Calculated properties

Within r2SCAN+rVV10, C2CoTh2 (space group I4/mmm) is found to have a density of 10.41 g/cm³, a cohesive energy of 7.00 eV/atom and a states at Fermi level of 0.381 per eV per atom.

Within r2SCANh, SrO2 (space group P1) is found to have a volume of 15.2 Å³/atom. In experiments on SrO2 (I4/mmm), the volume is 13.76 Å³/atom (diffraction).

Within DFT-r2SCAN, RhTaZn (space group P4/nmm) is found to have a volume of 15.1 Å³/atom.

CoO6Rh3 (space group Pc) was studied in r2SCAN+U, where its volume equals 10.0 Å³/atom.

CuFeHf2O6 (space group P2_1/c) was studied in r2SCAN+U, where its largest atomic moment equals 3.68 μB, its magnetisation equals 0.00 T and its lead of parallel spins over the best other order equals -92 meV per magnetic atom.

BeN2P (space group P2_1/c) was studied in DFT-r2SCAN, where its theoretical least direct gap equals 4.30 eV.

Within DFT-r2SCAN, NbMnBe2 (space group R-3m) is found to have a theoretical band gap of 0.00 eV.

Within DFT-r2SCAN, B4CoNi3Ta3W (space group Pm) is found to have a bulk modulus of 305 GPa.

NiSc2O5 (space group P-1) was studied in DFT-HSE06, where its theoretical band gap equals 1.92 eV.

Mn2O3 (space group C2/c) was studied in r2SCAN+U, where its largest atomic moment equals 3.29 μB, its magnetisation equals 0.00 T and its lead of parallel spins over the best other order equals -24 meV per magnetic atom. Experiment gives Mn2O3 (Pbca) an ordered moment of 3.3 μB (for Mn, 2 K, neutron powder diffraction).

CSn5 (space group Pc) was studied in DFT-r2SCAN, where its net magnetic moment equals 0.00 μB/atom.

Within DFT-r2SCAN, AsCuF7Sr (space group P6_3mc) is found to have a largest atomic moment of 0.75 μB, a magnetisation of 0.00 T and a lead of parallel spins over the best other order of -77 meV per magnetic atom.